Computed values

formula & space group & case & method & remark & result & observed \\
\hline
MgZn$_2$O$_3$ & P3m1 & -1.2% uniaxial strain along [11-20] & optB86b-vdW & - & computed band gap 1.24 eV & MgZn2O3 (alloy, P63mc): band gap = 3.99 eV (film, optical transmission) \\
Au$_7$Si$_2$ & P$\bar{3}$m1 & - & HSEsol & - & computed band gap 0.00 eV & - \\
C$_6$H$_{10}$INO$_2$ & P$\bar{1}$ & - & r2SCAN+D3(BJ) & - & longest distance from N to its first shell of neighbours 1.021 Å & - \\
K2SeCl4I2 & I4/mmm & - & DFT (LDA) & - & volume 28.2 Å³/atom & - \\
Mg4Zn4S7Se & P3m1 & - & DFT-PBEsol & - & hole mass (harmonic mean over directions) 0.635 m_e & - \\
Ga2SnTe & I-42d & - & vdW-DF2 & - & formation energy -0.20 eV/atom & - \\
Sc$_3$AlSe$_3$S$_3$ & R3 & - & MS0 & - & hole mass (harmonic mean over directions) 0.521 m_e & - \\
La$_2$NiSnO$_6$ & P4/mmm & - & AM05 & - & density of states within about 0.2 eV of the Fermi level 0.168 states/eV per atom; spin polarisation near the Fermi level 7.47 %; largest spin moment on one atom 0.394 μB & - \\
TiFePd$_2$ & I4/mmm & - & EAM (force field) & - & elastic constant C44 67.92 GPa; Poisson's ratio (Hill average) 0.375; longitudinal speed of sound in a polycrystal 4.862 km/s; transverse speed of sound in a polycrystal 2.175 km/s; elastic Debye temperature 297.4 K & - \\
Ti2Fe3Al & P4/mmm & +2% uniaxial strain along [001] & DFT-HSE06 & - & computed band gap 0.00 eV & - \\
AsFCl2 & Cm & - & PBE0 & - & computed smallest direct gap 5.544 eV & - \\
caesium hexafluoroiridate(IV) & Fm$\bar{3}$m & +3% biaxial strain in the (111) plane, other dimensions held & CHGNet 0.3.0 (machine-learned potential) & - & energy relative to the unstrained cell 3.155 meV/atom; mean in-plane stress, positive in tension 0.728 GPa & - \\
Be$_2$Zn$_3$Te$_5$ & R3m & - & DFT-PBEsol & - & volume 25.6 Å³/atom & - \\
La2RhIn4Pb2 & I4/mmm & - & DFT-HSE06 & - & density of states within about 0.2 eV of the Fermi level 0.308 states/eV per atom & - \\
Pd$_5$Pt$_4$ & C2/m & - & DFT-PBEsol & - & computed band gap 0.00 eV & - \\
LaYScAlO6 & R3 & -1% uniaxial strain along [11-20] & PET-MAD-S 1.6+D3(BJ) (machine-learned potential) & - & energy relative to the unstrained cell 0.910 meV/atom; uniaxial stress, positive in tension -2.320 GPa & - \\
C$_{10}$H$_6$Te$_2$ & P$\bar{1}$ & at 0.5 GPa & r2SCAN+D3(BJ) & - & volume 12.1 Å³/atom & C10H6Te2 (P-1) at ambient pressure: volume = 13.11 Å³/atom (298 K, diffraction) \\
C$_8$H$_5$ClN$_4$ & P$\bar{1}$ & at 4.5 GPa & PBEsol+D3(BJ) & - & hole mass (harmonic mean over directions) 1.879 m_e & - \\
stannite Cu$_2$HgSnSe$_4$ & I$\bar{4}$2m & +2.4% biaxial strain in the (001) plane, other dimensions held & vdW-DF2 & - & reflectance at 589 nm 30.84 %; refractive index at 589 nm 2.832; extinction coefficient at 589 nm 1.302; refractive index at 193 nm 1.727; extinction coefficient at 193 nm 1.958 & - \\
RhCo & R$\bar{3}$m & - & DFT-PBEsol & - & volume 12.2 Å³/atom & - \\
SmMnGe & P4/nmm & on the lattice of SmMnSi & DFT-PBEsol & - & magnetic moment 2.68 μB/atom & - \\
Ti$_2$F$_3$Br$_3$ & Amm2 & - & rev-vdW-DF2 & - & density 3.548 g/cm³; mean distance to the nearest neighbour 2.210 Å; lattice constant a 5.379 Å; lattice constant b 10.26 Å; lattice constant c 6.658 Å; mean distance from the F site to its 2 nearest neighbours 2.023 Å & - \\
GeSi$_5$ & P$\bar{3}$m1 & -1% uniaxial strain along [0001] & DFT-PBEsol & without LO-TO splitting & highest zone-center phonon 508 cm-1 & - \\
tricalcium dinitride & P6$_3$/mmc & - & GLLB-SC & - & electron effective mass 0.33 m_e & - \\